First-principles data

TiGe3O8 [Immm] (in the unit cell of TiSi3O8) was studied in DFT (PBE), where its calculated Eg^dir equals 2.112 eV.
W2Mo2S7Se [Pm] (uniaxially strained by -1% along [010]) was studied in GLLB-SC, where its calculated Eg^dir equals 1.707 eV.
Within HSE06@PBE, rock-salt SrTe [Fm-3m] (+3% biaxial strain in the (001) plane, other dimensions held) is found to have a calculated Eg^dir of 3.294 eV. Experimentally, unstrained SrTe (Fm-3m) has a smallest direct gap of 3.6 eV (optical spectroscopy).
anatase TiO2 [I41/amd] (-1.5% biaxial strain in the (001) plane) was studied in DFT (PBE), where its calculated Eg^dir equals 2.539 eV. Experimentally, unstrained TiO2 (anatase, I41/amd) has a smallest direct gap of 3.5 eV.
CdZnSiO4 [Imma] was studied in HSE06@PBE, where its calculated Eg^dir equals 3.361 eV.
GaP [R-3m] was studied in GW (G0W0@PBE), where its calculated Eg^dir equals 1.868 eV. Experiment gives GaP (F-43m) a smallest direct gap of 2.78 eV (298 K, at zone centre).
NaCl-type SrSe ((001) plane strained biaxially by +3%) was studied in PBE0, where its calculated Eg^dir equals 4.272 eV. In experiments on unstrained SrSe (NaCl type, Fm-3m), the smallest direct gap is 4.47 eV (single crystal, 2 K, direct gap at X point).
Within DFT (PBE), In5Ga3S8 [C2] is found to have a calculated Eg^dir of 0.999 eV.